ScNiSb (F-43m): theory against experiment

### Band gap
| source | value | notes |
|---|---|---|
| r2SCAN | 0.19 eV | calculated |
| HSE06 | 0.60 eV | calculated |
| lab | 0.38 eV | Arrhenius fit of resistivity |